At the HSE06 hybrid DFT level, a sheet of 3R-MoSSe (4-layer) (remark: doubtful: the step to a band edge, which was taken from another method's bands, may not hold here) shows a calculated minimum direct band gap of 0.504 eV.
According to GGA-PBE, the (11-20) facet of MgCdSSe (space group P3m1, No. 156) (film thickness 4.2 Å) has a calculated minimum direct band gap of 2.800 eV.
At the HSE06@PBE level, the (010) facet of Ga2AlN3 (space group Imm2, No. 44) (film thickness 14.3 Å) shows a calculated minimum direct band gap of 3.309 eV. Experiment gives Ga2AlN3 (alloy, P63mc) a band gap of 4.09 eV (film, photoluminescence peak).
According to DFT-LDA, InGaN2 (space group Pmc21) has a calculated minimum direct band gap of 0.399 eV. Experiment gives In0.5Ga0.5N (alloy, wurtzite, P63mc) a band gap of 1.75 eV (film, 295 K, optical absorption).
At the HSE06 hybrid DFT level, the (10-11) facet of hexagonal-diamond germanium (7.7-Å-thick slab passivated with hydrogen) shows a calculated minimum direct band gap of 1.685 eV.
According to HSE03, a sheet of yttrium sesquiselenide (Y2Se3) (space group R-3m, No. 166) (1L) has a calculated minimum direct band gap of 3.155 eV.
At the HSE06@PBE level, the (11-20) facet of YTeCl (space group P63mc, No. 186) (film thickness 6.4 Å) shows a calculated minimum direct band gap of 2.602 eV.
According to DFT-LDA, hexagonal lanthanum(III) oxide has a calculated minimum direct band gap of 3.827 eV. Measurements on La2O3 (C-form, Ia-3) find an optical gap of 5.6 eV (film, onset of strong absorption, UV absorption edge).
At the HSE06 hybrid DFT level, arsenic(III) selenide (As2Se3) (space group P21/c, No. 14) shows a calculated minimum direct band gap of 1.788 eV. Experimentally, As2Se3 (phase not stated) has a smallest direct gap of 2.2 eV (single crystal, optical absorption and photoconduction).
According to HSE06@PBE, the (11-20) facet of GaAlB2N4 (space group P3m1, No. 156) (film thickness 7.2 Å) has a calculated minimum direct band gap of 3.294 eV.
At the HSE06@PBE level, the (11-20) facet of GaBN2 (space group P3m1, No. 156) (film thickness 5.7 Å) shows a calculated minimum direct band gap of 3.118 eV.
At the r2SCAN meta-GGA level, the (10-10) facet of wurtzite cadmium(II) oxide (film thickness 12.4 Å) shows a calculated minimum direct band gap of 0.439 eV. As measured, bulk CdO (rock salt, Fm-3m) has a smallest direct gap of 2.3 eV.